Computed values

| compound | space group | case | lab value | functional | result |
|---|---|---|---|---|---|
| kiddcreekite (Cu$_6$SnWS$_8$) | - | - | - | GGA-PBEsol | volume per atom 19.3 Å^3/atom |
| SrLa$_3$Mg$_4$ | P4/mmm | - | - | r²SCAN | enthalpy of formation -0.09 eV/atom |
| MgRh4Al3 | Cmmm | - | - | BLYP | calculated band gap 0.00 eV |
| Al4BP5 | I-4m2 | on the lattice of Ga4BP5 | - | B3LYP | calculated band gap 2.38 eV |
| Fe$_7$Ru | Fm$\bar{3}$m | - | - | HSE12s | density of electronic states g(E) within roughly 0.2 eV on either side of the Fermi level 0.537 states/eV per atom; degree of spin polarisation around E$_F$ -43.03 %; maximum spin magnetic moment on a single atom 3.482 μB |
| Ti$_3$Co$_4$ | I4/mmm | - | - | GAM | calculated band gap 0.00 eV |
| C$_{22}$H$_{10}$Cl$_4$N$_2$ | P$\bar{1}$ | pressure: 4 GPa | C22H10Cl4N2 (P-1) at ambient pressure: volume 12.57 Å³/atom (174 K, diffraction) | HSE06+D3(BJ) | volume per atom 10.1 Å^3/atom |
| Pd$_2$AuTl | P4/mmm | - | - | r²SCAN | volume per atom 17.5 Å^3/atom |
| CsHSb$_2$MoO$_9$ | P2$_1$/c | - | - | GGA-PBEsol | volume per atom 16.2 Å^3/atom |
| C$_3$H$_{20}$N$_4$O$_{10}$ | Fmm2 | - | - | LDA | average electron effective mass 2.17 m₀ |
| Cr$_2$PdTe$_6$ | P$\bar{3}$1m | - | - | HSE | maximum spin magnetic moment on a single atom 3.159 μB |
| K$_2$BaIrO$_5$ | Immm | - | - | r2SCAN-L | density of electronic states g(E) within roughly 0.2 eV on either side of the Fermi level 0.774 states/eV per atom |
| Ti$_2$TaV$_3$C$_4$ | P$\bar{3}$m1 | pressure: 12 GPa | - | r2SCAN+rVV10 | volume per atom 10.9 Å^3/atom |
| La$_4$Pt$_3$Au | Pmm2 | - | - | PET-OMat-S (machine-learned potential) | enthalpy of formation -1.10 eV/atom |
| BAlPSb | Pmm2 | - | - | TASK | density of electronic states g(E) within roughly 0.4 eV on either side of the Fermi level 0.227 states/eV per atom |
| MnTe$_5$F | P$\bar{1}$ | - | - | SCAN+rVV10 | calculated band gap 0.00 eV |